DFT results

Crystal  Symmetry  System  Functional  Remark  Result  measured
tetragonal Au4Cu4Ge  I4/mmm, #139  (001)-oriented surface, film thickness 7.5 Å  r²SCAN+SOC  doubtful  near-Fermi-level density of states (DOS, window half-width ≈ 0.2 eV) 0.298 states/eV per atom  -
CTaTiZn  -  (11-20)-oriented film, ca. 9 Å thick, in the ordered crystal's own setting, outermost Ti sites occupied by Zr  DFT (PBEsol)  -  near-Fermi-level density of states (DOS, window half-width ≈ 0.2 eV) 0.581 states/eV per atom  -
γ′-AlNi3  -  -  DFT (r2SCAN)  -  near-Fermi-level density of states (DOS, window half-width ≈ 0.2 eV) 0.583 states/eV per atom; Fermi-surface average of v_F 3.103 10⁵ m/s; spin polarization ratio near the Fermi energy -63.93 %; maximum atom-resolved spin moment 0.326 μB  ordered moment = 0.075 μB (cubic Cu3Au type (L1_2), for Ni, magnetisation)
orthorhombic NiPSc  Pnma, #62  (010)-oriented surface, film thickness 5.6 Å  DFT (PBEsol)  -  near-Fermi-level density of states (DOS, window half-width ≈ 0.2 eV) 0.741 states/eV per atom  -
Pt2Cu5Ge  Pbam  (100) surface, 5.2 Å film  HSEsol  doubtful  near-Fermi-level density of states (DOS, window half-width ≈ 0.2 eV) 0.268 states/eV per atom  -
rhombohedral Se2TbTl  R-3m, #166  -  TM  -  near-Fermi-level density of states (DOS, window half-width ≈ 0.2 eV) 1.514 states/eV per atom; Fermi-surface average of v_F 0.499 10⁵ m/s; spin polarization ratio near the Fermi energy -97.44 %; maximum atom-resolved spin moment 5.721 μB  -
inverse Heusler CoFe2Si  -  (110)-oriented surface, film thickness 5.9 Å  hybrid DFT (HSE06)  -  near-Fermi-level density of states (DOS, window half-width ≈ 0.2 eV) 0.256 states/eV per atom; spin polarization ratio near the Fermi energy 6.07 %; maximum atom-resolved spin moment 3.198 μB  -
FePt4Pd  P4/mmm  -  DFT-LDA  -  near-Fermi-level density of states (DOS, window half-width ≈ 0.2 eV) 1.369 states/eV per atom; spin polarization ratio near the Fermi energy 8.01 %; maximum atom-resolved spin moment 2.731 μB  -
trigonal AuNi2Sn2  P3m1, #156  (11-20)-oriented surface, film thickness 6.4 Å  DFT (r2SCAN)  doubtful  near-Fermi-level density of states (DOS, window half-width ≈ 0.2 eV) 0.590 states/eV per atom  -
hexagonal InMgN2Ti4  P-6m2, #187  (11-20)-oriented surface, film thickness 6.1 Å  DFT (PBEsol)  -  near-Fermi-level density of states (DOS, window half-width ≈ 0.2 eV) 0.798 states/eV per atom  -
monoclinic AuSn2  C2/c, #15  (001)-oriented surface, film thickness 8.6 Å  DFT (r2SCAN)  -  near-Fermi-level density of states (DOS, window half-width ≈ 0.2 eV) 0.489 states/eV per atom  -
Mg6Pt2Ag  P-3m1  (10-10) surface, 8.0 Å film  hybrid DFT (HSE06)  doubtful  near-Fermi-level density of states (DOS, window half-width ≈ 0.2 eV) 0.312 states/eV per atom  -